HfSiC₂ (No. 160) by GGA-PBEsol (remark: doubtful) -> hole mass (harmonic mean over directions) 1.122 m_e
GeSi2O6 (C2), -0.75% uniaxial strain along [001] by GGA-PBE (remark: doubtful) -> hole mass (harmonic mean over directions) 3.422 m_e
strontium calcium oxide Sr₂CaO₃ (No. 164) by revPBE+D3 -> hole mass (harmonic mean over directions) 0.856 m_e, shear modulus (Hill average) 62.74 GPa, Young's modulus (Hill average) 153.1 GPa, elastic constant C11 169.9 GPa, elastic constant C12 50.07 GPa
SnTiO₂S₂ (No. 65) by GGA-PBE -> hole mass (harmonic mean over directions) 0.961 m_e
Ga2PAs (Cmm2), -3% uniaxial strain along [100], other dimensions held by DFT-LDA -> hole mass (harmonic mean over directions) 0.153 m_e
GeSi5C6 (P3m1), on the lattice of SnSi5C6 by DFT-LDA -> hole mass (harmonic mean over directions) 0.586 m_e
Y2GaAlO6 (P-6m2) by GGA-PBE -> hole mass (harmonic mean over directions) 1.183 m_e
LiF (Fm-3m) by DFT-LDA (remark: doubtful) -> hole mass (harmonic mean over directions) 2.245 m_e
Sn₅Ge₃O₈ (No. 44), (001) plane strained biaxially by +2.25% by r2SCAN+rVV10 (remark: doubtful) -> hole mass (harmonic mean over directions) 1.424 m_e
CsKPtCl3Br3 (R3m) by r²SCAN (remark: doubtful) -> hole mass (harmonic mean over directions) 1.416 m_e
Pb4SSeTe2 (P3m1) by r²SCAN -> hole mass (harmonic mean over directions) 0.692 m_e
GeSnS₂ (No. 99) by rev-vdW-DF2 (remark: doubtful: the gap is so narrow that the bands may be inverted) -> hole mass (harmonic mean over directions) 0.436 m_e
SiSe2 (C2), -1% biaxial strain in the (001) plane by GGA-PBEsol -> hole mass (harmonic mean over directions) 1.086 m_e, energy relative to the unstrained cell 1.298 meV/atom, mean in-plane stress, positive in tension -0.579 GPa
beta-tin selenide (No. 63), +1.5% biaxial strain parallel to (010), zero out-of-plane strain by rev-vdW-DF2 -> hole mass (harmonic mean over directions) 0.092 m_e, energy relative to the unstrained cell 4.438 meV/atom, mean in-plane stress, positive in tension 1.731 GPa [measured: unstrained SnSe (Pnma): hole mass 0.35 m_e (photoemission)]
Ge₂HfZrO₆ (No. 123) by GGA-PBE (remark: doubtful) -> hole mass (harmonic mean over directions) 1.640 m_e
Mg₅S₄Te (No. 87) by GGA-PBEsol -> hole mass (harmonic mean over directions) 0.829 m_e
CdZnGe₄O₁₀ (No. 38), (001) plane strained biaxially by -0.8% by GGA-PBEsol (remark: doubtful) -> hole mass (harmonic mean over directions) 1.271 m_e
In₄AlGaSe₃S₃ (No. 8), (001) plane strained biaxially by +2% by DFT-LDA -> hole mass (harmonic mean over directions) 0.344 m_e
indium aluminum arsenide In₂Al₃As₅ (No. 5), (001) plane strained biaxially by +1% by PBE+D3(BJ) -> hole mass (harmonic mean over directions) 0.128 m_e
barium titanium tin oxide Ba₂TiSnO₆ (No. 38), ε = +2.4% along [100], all other strain components zero by optB88-vdW (remark: doubtful) -> hole mass (harmonic mean over directions) 1.178 m_e
yttrium scandium tantalum oxide Y₂ScTaO₇ (No. 65), in the La₂ScTaO₇ lattice by GGA-PBE -> hole mass (harmonic mean over directions) 1.615 m_e
tungsten molybdenum sulfide WMo₃S₈ (No. 25), (010) plane strained biaxially by -1.2% by optB88-vdW -> hole mass (harmonic mean over directions) 0.740 m_e
CsInO2 (P63/mmc) by GGA-PBE -> hole mass (harmonic mean over directions) 0.857 m_e
Al₆N₅P (No. 8) by GGA-PBEsol (remark: doubtful) -> hole mass (harmonic mean over directions) 0.391 m_e